Computed values

crystal & symmetry & case & method & remark & magnetic moment [μB per atom] & measured \\
\hline
MoTiN2 & #156 & - & PW91 & - & 0.0 & - \\
RuEuSi & #62 & - & PBE+U & - & 2.4 & - \\
ScFeO3 & #155 & at 4 GPa & PBEsol & - & 0.0 & - \\
CaMn2PAs & P3m1 & at 2 GPa & PBE & - & 0.0 & - \\
Cr2OSe & #115 & spins alternating (110) planes & PBE & - & 0.0 & - \\
Mn2YBaO5 & #123 & +2.4% uniaxial strain along [001] & r2SCAN & not the ground state & 1.0 & unstrained Mn2YBaO5 (P4/nmm): saturation moment per atom 0.1056 μB (powder, magnetization) \\
Fe4SrRbAs4 & #12 & - & PBE & - & 0.2 & - \\
CrScSr2O5 & #46 & - & PBE+U & - & 0.3 & - \\